Computed values

With r²SCAN, we obtain for rhombohedral Fe17Gd2 in R-3m a mean ε2 over 800–2500 nm (interband only, no Drude term) of 40.

Calculations on Li2CdUS4 in P2/m with r2SCAN shifted to the HSE06 gap yield a refractive index at 36° from [001] at a wavelength of 589 nm of 2.35, an index of refraction at 17° to the a-axis for a wavelength of 589 nm of 2.50 and an index of refraction for b-polarized light (589 nm) of 2.70.

Calculations on PuCaLiO5 in C2/c with r²SCAN yield a valence-band hole effective mass at an angle of 7° to the reciprocal axis c* of 13 m0 and an effective mass of holes in the plane normal to that direction of 2.4 m0.

Calculations on SnCuP in P-6m2 with r²SCAN yield a lightness (L*) of 85, a CIELAB a* of 1, a CIELAB yellow-blue coordinate b* of 2 and a C* value in CIELAB color space of 2.

With r²SCAN, we obtain for Ni2Cu3Zn3 in P-62m a reflectance at 450 nm of 59 %, a reflectance at 550 nm of 53 %, a reflectance at 633 nm of 56 % and a reflectance at 650 nm of 60 %.

Experiment gives CsVOF3 (Pbam) a volume of 17.16 Å³/atom (150 K, diffraction). Calculations on CsVOF3 in Pbam with r2SCAN+U yield a mean atomic volume of 17.2 A^3/atom.

Calculations on Ca3Ga2 in Immm with r²SCAN yield a shear modulus of 23.2 GPa, a Young's modulus E of 57.0 GPa, a Poisson's ratio σ of 0.23, a calculated density of 3.18 g/cc, a hydrostatic bulk modulus of 32.7 GPa and an elastic anisotropy index Aᵁ of 2.5.

Calculations on BiCsF6 in R-3 with HSE yield a calculated direct band gap of 5.56 eV, a bandgap calculated with spin–orbit coupling (SOC) of 5.39 eV and a calculated min. direct gap (incl. SOC) of 5.58 eV.

With r²SCAN, we obtain for Ca2BO3Cl in P21/c an effective mass of conduction electrons along a direction inclined 2° to the reciprocal lattice vector a* of 0.44 m0 and a conduction-band effective mass normal to that direction of 0.56 m0.

Calculations on C3HF6KO4S2 in C2/c with r2SCAN+rVV10 yield an E_above_hull of 313 meV/atom, a cohesive energy (E_coh) of 4.25 eV atom⁻¹ and a calculated density of 2.39 g/cc.

With r²SCAN, we obtain for Ir3Rh3Zr2 in Pmmm (remark: metallic, and in good metals electrons carry most of the heat) a Pugh ratio (K/G) of 1.80, a speed of longitudinal sound waves of 5.58 km s⁻¹, a speed of sound (transverse waves) of 3.15 km s⁻¹, a mean acoustic wave velocity of 3.50 km s⁻¹, a ΘD of 420 K and a minimum lattice contribution to the thermal conductivity of 1.1 W m-1 K-1.

With r²SCAN, we obtain for Zn3Mg3Ca in P63/m a small-sphere absorption in water over the 400–700 nm range of 11 μm²/μm³ and a small-sphere absorption in water over the 700–1350 nm range of 2.8 μm²/μm³.